How well do first-principles methods describe HCaOCl (P63mc)?

Lattice constant c
- experiment: 9.904 Å (X-ray powder diffraction)
- experiment: 9.904 Å (X-ray diffraction)
- calculated, r2SCAN: 9.803 Å

Lattice constant a
- experiment: 3.864 Å (X-ray diffraction)
- experiment: 3.864 Å (X-ray powder diffraction)
- experiment: 3.86 Å (Cd(OH)Cl type (C27))
- experiment: 3.84 Å (E03 type, powder)
- calculated, r2SCAN: 3.872 Å